Simulation summary

crystal	symmetry	system	experiment	method	remark	cell volume per atom [Å³/atom]
Sn2SiS2Se4	P3m1, no. 156	at 2 GPa	-	HSE06+D3	-	22.1
YScAl2N4	C2/m, no. 12	+3% biaxial strain in the (001) plane	-	r2SCAN	-	11.0
SrCaO4	P2/c	-	-	LDA	-	13.1
HfPdCuIn	F-43m, no. 216	+1.5% biaxial strain in the (110) plane	-	SevenNet-l3i5 (machine-learned potential)	-	17.4
Ba2Sr2Ti2Te3Se5	P1, no. 1	-	-	PET-OMat-S (machine-learned potential)	-	34.5
Mo3Al	Cmcm, no. 63	-	-	PBEsol	-	15.1
Ca5TeSe4	Immm, no. 71	-	-	PBEsol	-	26.4
RhSn2	I4/mcm, no. 140	+2% biaxial strain in the (110) plane	unstrained RhSn2 (I4/mcm): volume = 19.37 Å³/atom (diffraction)	MS-B86bl	-	20.0
BeCdSi2As4	I-4, no. 82	-	-	r2SCAN	-	21.4
YPdAlSi2	I-4m2, no. 119	-	-	BEEF-vdW	-	17.2
ScGaAl2N4	Pmm2	-	-	r2SCAN	-	11.6
ferroelectric LiTaO3	-	+1.5% uniaxial strain along [0001]	unstrained LiTaO3 (R3c): volume = 10.57 Å³/atom (293 K, diffraction)	PET-OMat-S (machine-learned potential)	-	10.9
Mo3AlGa2Sb3	Fmm2, no. 42	-2.4% biaxial strain in the (100) plane	-	PET-OMAD-S (machine-learned potential)	-	16.2
InHCl	I4/mmm, no. 139	-	-	HSE06	doubtful: two programs disagree under PBEsol	30.7
wurtzite ZnO	P63mc	-1.2% biaxial strain in the (10-10) plane	unstrained ZnO (P63mc): volume = 11.90 Å³/atom (293 K, diffraction)	r²SCAN+D4	-	11.7
B1 CdS	-	-1% biaxial strain in the (001) plane	unstrained CdS (F-43m): volume = 24.81 Å³/atom (diffraction)	PBEsol	-	19.4